First-principles data

When cubic SrTiO3 (space group Pm-3m) is calculated with optB88-vdW, the volume is 12.1 Å³ per atom. When SrTiO3 (Pm-3m) is measured, the volume is 11.91 Å³/atom (diffraction).
We ran r²SCAN0 on La2Ti2O7 (space group P21) and found that its volume is 12.5 Å³ per atom. When it is measured, the volume is 12.65 Å³/atom (diffraction).
When TaCl5 (space group C2/m) is calculated with optB86b-vdW, the volume is 26.3 Å³ per atom. When it is measured, the volume is 26.38 Å³/atom (193 K, diffraction).
When CsSc(SeO3)2 (space group Pnma) is calculated with HSE06, the volume is 17.9 Å³ per atom. As measured, it has a volume of 17.12 Å³/atom (298 K, diffraction).
When spinel MnCr2S4 (space group Fd-3m) is calculated with HSE06+D3 (remark: D3 may have made this false), the volume is 18.0 Å³ per atom. As measured, MnCr2S4 (Fd-3m) has a volume of 18.45 Å³/atom (diffraction).
We ran LAK on xenotime-type lutetium orthophosphate and found that its volume is 11.6 Å³ per atom. As measured, it has a volume of 11.40 Å³/atom (diffraction).
We ran SCAN on monoclinic copper(II) oxide and found that its volume is 10.7 Å³ per atom. In experiments on it, the volume is 10.13 Å³/atom (diffraction).
When platinum diselenide (PtSe₂) (space group P3̄m1, trigonal) is calculated with revTPSS, the volume is 21.4 Å³ per atom. In the lab, it shows a volume of 20.18 Å³/atom (diffraction).
We ran HSE06 on α-BaZn₂As₂ and found that its volume is 23.3 Å³ per atom. When BaZn2As2 (Pnma) is measured, the volume is 23.19 Å³/atom (diffraction).
When orthorhombic heptachromium tricarbide is calculated with revPBE+D3, the volume is 9.1 Å³ per atom. In the lab, it shows a volume of 9.63 Å³/atom (diffraction).
We ran PBEsol, at 300 K with vibrations, on the crystal relaxed again in that on B4C (space group Cm) and found that its volume is 7.3 Å³ per atom.
When ilmenite cobalt(II) titanate is calculated with optB88-vdW, the volume is 10.3 Å³ per atom. In experiments on it, the volume is 10.27 Å³/atom (diffraction).